Computed values

LDA run on orthorhombic GeS (Pnma), isolated sheet, 2-layer slab finished: CBM depth below vacuum = 3.75 eV; vs experiment: GeS (Pnma): electron affinity = 4.11 eV (photoemission ionisation energy minus band gap)
PBE+D3 run on Cd2CaAs2(11-20) surface (P-3m1), 6.7 Å slab finished: CBM depth below vacuum = 4.21 eV
optB88-vdW run on α-SnO (P4/nmm), isolated sheet, 1L nanosheet finished: CBM depth below vacuum = 2.46 eV; vs experiment: SnO (P4/nmm): electron affinity = 3.8 eV (printed film about 4 nm thick, UPS)
HSE06 run on ZnMg5O6(010) surface (Cmmm), 12.7 Å slab finished: CBM depth below vacuum = 1.54 eV
PBEsol run on ordered Si0.5Ge0.5(100) surface (Pmma), slab thickness 3.9 Å, H-passivated finished: CBM depth below vacuum = 2.89 eV
HSE06 run on ZrO2 (P42/nmc), (100) surface, 5.4 Å film finished: CBM depth below vacuum = 1.80 eV; vs experiment: ZrO2 (phase not stated): electron affinity = 2.4 eV
PBE+D4 run on GaSe, isolated sheet finished: CBM depth below vacuum = 4.02 eV
LDA run on ordered Sn0.5Ge0.5Sb2Se2Te2 (Cm), isolated sheet, 1L nanosheet (remark: doubtful) finished: CBM depth below vacuum = 5.06 eV
PBEsol run on NaLaCd4P4 (P2/m), (100) surface, 14.0 Å film finished: CBM depth below vacuum = 3.42 eV
optB88-vdW run on NbLaO4(001) surface (I4_1/a), 5.8 Å slab finished: CBM depth below vacuum = 2.63 eV
PBE+D3(BJ) run on SbGaSe2Te (R3m), isolated sheet, 1L nanosheet (remark: doubtful) finished: CBM depth below vacuum = 4.30 eV
PBE+D3 run on InGaSSe (R3m), sheet, 1 layer (remark: doubtful) finished: CBM depth below vacuum = 4.55 eV
PBE+D3(BJ) run on YBiTe3 (R3m), sheet, 1 layer (remark: doubtful) finished: CBM depth below vacuum = 4.78 eV
PBE run on zinc blende ZnSe(110) surface (F-43m), 10.1 Å slab finished: CBM depth below vacuum = 3.98 eV; vs experiment: electron affinity = 4.12 eV ((110) face, photoemission ionisation energy minus band gap)
r2SCAN run on HgTe, (110) film, about 7 Å thick finished: CBM depth below vacuum = 4.22 eV
HSE06@PBE run on β-GaS, isolated sheet, 3-layer slab finished: CBM depth below vacuum = 3.70 eV
PBEsol+D3(BJ) run on ordered Sb2Se1.5Te0.75S0.75, isolated sheet (remark: doubtful) finished: CBM depth below vacuum = 4.17 eV
PBE run on chalcopyrite CuInSe2 (I-42d), (110) surface, 8.3 Å film finished: CBM depth below vacuum = 4.41 eV; vs experiment: CuInSe2 (I-42d): electron affinity = 4.58 eV
PBEsol run on LuYSe2F2(11-20) surface (R-3m), 8.1 Å slab finished: CBM depth below vacuum = 3.10 eV
PBE0@PBE run on Si2CN4(100) surface (Aea2), 11.1 Å slab finished: CBM depth below vacuum = 1.97 eV
r2SCAN run on KMgBi, (100) film, about 7 Å thick (on the ordered crystal's own axes), with In for the outermost K finished: CBM depth below vacuum = 4.31 eV
AM05 run on Ga3AsSb2(100) surface (I-4m2), 4.2 Å slab finished: CBM depth below vacuum = 3.69 eV
PBEsol+D3 run on zinc-blende ZnS (F-43m), (110) surface, 3.8 Å film finished: CBM depth below vacuum = 3.26 eV; vs experiment: electron affinity = 3.8 eV ((110) face, photoemission ionisation energy minus band gap)
PBE run on Ga6P3Sb2As(100) surface (C2), 12.3 Å slab finished: CBM depth below vacuum = 4.03 eV